First-principles data

Zr₂₆PtP₂₇ in Fm-3m by GGA-PBEsol → calculated energy gap 0.00 eV
Ca₂V₂O₇ in P-1 by an optimally tuned hybrid → calculated energy gap 5.33 eV [experiment: band gap 2.67 eV (powder, UV-visible absorption edge)]
PbSnO₄ in Cmmm by HSE → calculated energy gap 1.37 eV
CsAuSnS₃ in C2/m by DD-RSH-CAM with spin-orbit coupling → calculated energy gap 3.30 eV
Ga₂Se₃ in C2/c by HSE → calculated energy gap 2.25 eV [experiment: Ga2Se3 (β, Cc): band gap 1.98 eV (300 K, electrical)]
Sc₆SeS₅ in C2/m by HSE → calculated energy gap 0.00 eV
Hg3CdTe4 in P-43m by HSE → calculated energy gap 0.33 eV
BiInS2 in P21/m by r2SCANh → calculated energy gap 0.43 eV
Cd15CrSi16N32 in P1 by r²SCAN → calculated energy gap 0.60 eV
In₂VO₅ in Pnma by HSE → calculated energy gap 2.13 eV
Gd₃SnO in Pm-3m by r2SCAN+rVV10 → calculated energy gap 0.00 eV
Hf₂Ir in Pnma by r²SCAN → calculated energy gap 0.00 eV